Task: estimate the PET-OMat-S (machine-learned potential) result for Nb6CuAg3 [Amm2].
Answer: volume per atom 18 Å³/atom

Q: What does GGA-PBEsol give for Rh2Sn3Pb [Fmm2]?
A: The volume per atom is 20 Å³/atom.

Task: estimate the WC result for Ag2ZnSiS4 [I-42m].
Answer: volume per atom 20 Å³/atom

Task: estimate the r²SCAN result for Ta5Fe [P4/mmm] ((100)-plane biaxial strain: -2.4%).
Answer: volume per atom 17 Å³/atom

Q: What does GGA-PBEsol give for wurtzite cadmium selenide [P63mc] (uniaxial strain ∥ [1-100]: +1%)?
A: The volume per atom is 28 Å³/atom.
Experimentally, unstrained CdSe (P63mc) has a volume of 28.05 Å³/atom (diffraction).

Q: What does PET-OMat-S (machine-learned potential) give for Pb4Sn2SeTe5 [P3m1]?
A: The volume per atom is 34 Å³/atom.

Q: What does PET-OMAD-S (machine-learned potential) give for Pt3Pd3Ge2Si [P-6]?
A: The volume per atom is 15 Å³/atom.

Task: estimate the mBEEF result for Al3PAsSb [C2221].
Answer: volume per atom 24 Å³/atom

Q: What does MS-B86bl give for Ag5Al [P4/mmm] (under 6 GPa pressure)?
A: The volume per atom is 16 Å³/atom.

Q: What does GGA-PBEsol give for Cu2PbTe3 [Imm2]?
A: The volume per atom is 29 Å³/atom.

Q: What does HSE06 give for Ga4AlSb4As [I-4m2]?
A: The volume per atom is 28 Å³/atom.

Task: estimate the HSE06 result for MgCd2Sn2Se5 [R3m].
Answer: volume per atom 24 Å³/atom

Q: What does MACE-MPA-0 (machine-learned potential) give for ScBi5Ga2O2 [I4/mmm]?
A: The volume per atom is 25 Å³/atom.

Q: What does rev-vdW-DF2 give for CaAgMgSi2 [I-4m2]?
A: The volume per atom is 20 Å³/atom.

Q: What does GGA-PBEsol give for MnPtO4 [I41md] (remark: not the ground state)?
A: The volume per atom is 10 Å³/atom.

Task: estimate the r²SCAN result for Cd2Sn2S3Se [Cm].
Answer: volume per atom 25 Å³/atom

Task: estimate the SevenNet-0 (machine-learned potential) result for LuScInF7 [Amm2].
Answer: volume per atom 16 Å³/atom

Task: estimate the GGA-PBEsol result for Ga3AlSb4 [P-43m].
Answer: volume per atom 29 Å³/atom

Task: estimate the HSE06 result for CaAs2 [P21/m].
Answer: volume per atom 23 Å³/atom

Task: estimate the r²SCAN result for molybdenum monoarsenide (MoAs) [P-6m2].
Answer: volume per atom 16 Å³/atom

Task: estimate the PET-OMat-S (machine-learned potential) result for TaCoIr2 [I-4m2].
Answer: volume per atom 14 Å³/atom

Q: What does HSE06 give for ZrTi2Si2 [P4/mbm]?
A: The volume per atom is 16 Å³/atom.

Task: estimate the r²SCAN result for GaPSSe3 [P1].
Answer: volume per atom 26 Å³/atom

Task: estimate the r²SCAN result for LiSc2TaO6 [P21/c].
Answer: volume per atom 11 Å³/atom

Task: estimate the GGA-PBEsol result for LuFCl2 [C2/c] (under 16 GPa pressure).
Answer: volume per atom 16 Å³/atom

Task: estimate the LDA result for niobium carbide (NbC) [Pm-3m].
Answer: volume per atom 13 Å³/atom
Measurements on NbC (Fm-3m) find a volume of 11.16 Å³/atom (diffraction).

Task: estimate the GGA-PBEsol result for In4As2NP [Cm] (at 2 GPa).
Answer: volume per atom 23 Å³/atom

Task: estimate the r²SCAN result for SrPb5Te6 [C2/m].
Answer: volume per atom 35 Å³/atom

Q: What does LDA give for SrZrPt2 [P4/mmm]?
A: The volume per atom is 21 Å³/atom.

Task: estimate the optB88-vdW result for L10 VPt (uniaxial strain ∥ [001]: -2%).
Answer: volume per atom 14 Å³/atom
As measured, unstrained VPt (P4/mmm) has a volume of 14.08 Å³/atom (diffraction).

Task: estimate the revTPSS result for Hf2Zr2CN3 [P4mm].
Answer: volume per atom 12 Å³/atom

Task: estimate the GFN1-xTB (tight binding) result for Ge5Si3 [R3m] (uniaxial strain ∥ [11-20]: -1.2%).
Answer: volume per atom 23 Å³/atom